{"compound": "TaPd5 intermetallic", "space_group": "Cmmm", "method": "SevenNet-l3i5 (machine-learned potential)", "bulk modulus [GPa]": 190}
{"compound": "In3Ga2N5", "space_group": "R3m", "method": "GGA-PBEsol", "bulk modulus [GPa]": 149}
{"compound": "Zr2HfCN2", "space_group": "Imm2", "method": "PET-OMAD-S (machine-learned potential)", "bulk modulus [GPa]": 235}
{"compound": "CdAgLiSiSe3Te", "space_group": "P1", "method": "SevenNet-l3i5 (machine-learned potential)", "bulk modulus [GPa]": 34}
{"compound": "L12 Ir3Sc", "space_group": "Pm-3m", "method": "r2SCAN meta-GGA", "bulk modulus [GPa]": 265}
{"compound": "MgPbHg2S4", "space_group": "I-42m", "method": "GGA-PBEsol", "bulk modulus [GPa]": 52}
{"compound": "Ca3MgCdAl", "space_group": "I4/mmm", "method": "PET-MAD-S 1.6 (machine-learned potential)", "bulk modulus [GPa]": 31}
{"compound": "Al2K2SeS3", "space_group": "P1", "method": "GGA-PBEsol", "bulk modulus [GPa]": 16}
{"compound": "Ba3Fe2PbSe9", "space_group": "P-3m1", "method": "GGA-PBEsol", "bulk modulus [GPa]": 41}
{"compound": "Al3Au2CuTi2Hf", "space_group": "Amm2", "method": "GGA-PBEsol", "bulk modulus [GPa]": 143}
{"compound": "PtZr2S2Se4", "space_group": "P3m1", "method": "rVV10", "bulk modulus [GPa]": 40}
{"compound": "BeLi2GeSe4", "space_group": "I-4", "method": "PET-OMAD-S (machine-learned potential)", "bulk modulus [GPa]": 40}
{"compound": "Ba2SrCa3Mg6", "space_group": "C2/m", "method": "GGA-PBEsol", "bulk modulus [GPa]": 21}
{"compound": "AlIn2NSb2", "space_group": "P3m1", "method": "HSEsol", "bulk modulus [GPa]": 62}
{"compound": "H2GaCl5", "space_group": "P1", "method": "PET-OMAD-S+D3(BJ) (machine-learned potential)", "bulk modulus [GPa]": 7}
{"compound": "radium aluminum bromide (RaAl2Br6)", "space_group": "R3", "method": "HSE06+D3(BJ)", "bulk modulus [GPa]": 10}
{"compound": "AuTa4C2S", "space_group": "P-6m2", "method": "GGA-PBEsol", "bulk modulus [GPa]": 236}
{"compound": "Cs2RbTeH", "space_group": "P4/mmm", "method": "MACE-MPA-0 (machine-learned potential)", "bulk modulus [GPa]": 16}
{"compound": "Hf2WAl3 intermetallic", "space_group": "R-3m", "method": "PET-OMAD-S (machine-learned potential)", "bulk modulus [GPa]": 141}
{"compound": "W2SrSi2C", "space_group": "P4/mmm", "method": "SOGGA11", "bulk modulus [GPa]": 137}
{"compound": "KAlSeTe", "space_group": "I212121", "method": "PET-MAD-S 1.6 (machine-learned potential)", "bulk modulus [GPa]": 24}
{"compound": "aluminum nitride (AlN)", "space_group": "Fm-3m", "method": "GGA-PBEsol", "bulk modulus [GPa]": 262, "measured": "bulk modulus 304 GPa (shock compression equation of state)"}
{"compound": "AgGa2Ge", "space_group": "P4/mmm", "method": "GGA-PBEsol", "bulk modulus [GPa]": 77}
{"compound": "Cu3Au-type Ir3V", "method": "GGA-PBEsol", "bulk modulus [GPa]": 357}
{"compound": "Sr2ScAuO6", "space_group": "Fm-3m", "method": "vdW-DF3-opt1", "bulk modulus [GPa]": 157}
{"compound": "NiAgIn4", "space_group": "P4/mmm", "method": "GGA-PBEsol", "bulk modulus [GPa]": 75}
{"compound": "NaGeSb", "space_group": "P3m1", "method": "GGA-PBEsol", "bulk modulus [GPa]": 30}
{"compound": "cesium lithium hafnium selenide (Cs2Li2HfSe4)", "space_group": "C222", "method": "GGA-PBEsol", "bulk modulus [GPa]": 17}
{"compound": "indium gallium vanadium oxide (InGaV2O8)", "space_group": "C2/m", "method": "GGA-PBEsol", "bulk modulus [GPa]": 92}
{"compound": "Nb2VCN2", "space_group": "Amm2", "method": "GGA-PBEsol", "bulk modulus [GPa]": 318}
{"compound": "IrRh2Zn intermetallic", "space_group": "I4/mmm", "method": "GGA-PBEsol", "bulk modulus [GPa]": 267}
{"compound": "Li3SbSe2Te2", "space_group": "Cmm2", "method": "GGA-PBEsol", "bulk modulus [GPa]": 7}